Simulation summary

Crystal & Symmetry & Case & Functional & Remark & Result \\
\hline
Hf$_{14}$Al$_{28}$C$_{35}$Cl & #146 & no spin & r2SCAN & - & calculated band gap 0.00 eV \\
Ta$_3$V$_7$Si$_6$ & #189 & (21-30)-oriented surface & r2SCAN & - & surface energy 2.69 J/m² \\
GdNi4Al & Cmmm & - & r2SCAN & - & formation energy -0.47 eV per atom \\
Sr$_2$YSbO$_6$ & #14 & - & an estimate of Ce³⁺'s light (r²SCAN+U ΔSCF and a learned potential's force constants) & - & estimated Stokes shift of Ce³⁺ 0.32 eV; estimated width of each of Ce³⁺'s two emission bands at 300 K 267 meV \\
Y(TeO$_3$)F & #11 & - & r2SCAN & - & formation energy -2.66 eV per atom \\
SrLa$_2$Cu$_6$ & #191 & - & r2SCAN & - & formation energy -0.13 eV per atom \\
NbIrSi & #62 & (210)-oriented surface & r2SCAN & on (210), with the saddle 0.56 eV below the gas & barrier to splitting gaseous H2O in r2SCAN 0.00 eV \\
Sb$_2$O$_2$(SeO$_4$) & #15 & - & HSE06 & - & volume 16.5 Å³ per atom \\